At the GW (G0W0@PBE) level, trigonal Al2GaP3 (P3m1, No. 156) (+1.6% uniaxial strain along [0001]) shows a computed smallest direct gap of 2.915 eV.
At the MS-PBEl level, rhombohedral Pb4SSe3 (R-3m, No. 166) shows a computed smallest direct gap of 0.534 eV.
According to TASK, monoclinic HfCdSiO5 (C2/c, No. 15) has a computed smallest direct gap of 4.859 eV.
According to HSE06+D3, triclinic C6H6In2Cl2Se4 (P-1, No. 2) (at 1 GPa) has a computed smallest direct gap of 4.177 eV.
At the hybrid DFT (HSE06) level, monoclinic Cd2Na2RbCsO4 (C2, No. 5) (-1.2% biaxial strain in the (001) plane) shows a computed smallest direct gap of 2.674 eV.
According to HSE06+D3, trigonal AlGa3Se3S (P3m1, No. 156) has a computed smallest direct gap of 2.255 eV.
At the PBE0-1/3 level, rhombohedral Sn2Cd2MgS5 (R-3m, No. 166) shows a computed smallest direct gap of 1.974 eV.
At the GW (G0W0@HSE06) level, cubic SiCl4 (silicon(IV) chloride) (I-43m, No. 217) (at 1 GPa) shows a computed smallest direct gap of 9.986 eV.
According to vdW-DF-cx, triclinic C12H10Cl2HgN2O4 (P-1, No. 2) has a computed smallest direct gap of 2.053 eV.
At the HSE06@PBE level, B2PAs (P3m1) (+1.2% biaxial strain in the (0001) plane) shows a computed smallest direct gap of 3.050 eV.
At the mBJ level, perovskite cadmium metatitanate (Pnma, No. 62) shows a computed smallest direct gap of 3.111 eV. Experimentally, it has a band gap of 2.8 eV (powder, diffuse reflectance).
According to hybrid DFT (HSE06), rhombohedral CdSnO3 (cadmium metastannate) (R-3c, No. 167) (+2% biaxial strain in the (0001) plane, other dimensions held) has a computed smallest direct gap of 2.089 eV and a median energy of the optical transitions of 9.158 eV. Measurements on unstrained CdSnO3 (Pnma) find a band gap of 3.0 eV (powder).
According to PBE0, C11H6ClO3P (P-1) has a computed smallest direct gap of 4.168 eV.
At the hybrid DFT (HSE06) level, tetragonal ZnMgS2 (P-4m2, No. 115) (-0.75% biaxial strain in the (001) plane) shows a computed smallest direct gap of 3.802 eV, an energy relative to the unstrained cell of 0.627 meV/atom and a mean in-plane stress, positive in tension of -0.565 GPa.
According to hybrid DFT (HSE06), tetragonal GaIn4N5 (I4/m, No. 87) (-1.6% uniaxial strain along [100]) has a computed smallest direct gap of 2.148 eV, an energy relative to the unstrained cell of 2.521 meV/atom and a uniaxial stress, positive in tension of -4.136 GPa. In the lab, Ga0.2In0.8N (alloy, P63mc) shows a band gap of 0.98 eV (film, 10 K, photoluminescence).
According to RS-DDH, Mg2Lu2O5 (P63/mmc) has a computed smallest direct gap of 5.226 eV and a median energy of the optical transitions of 12.09 eV.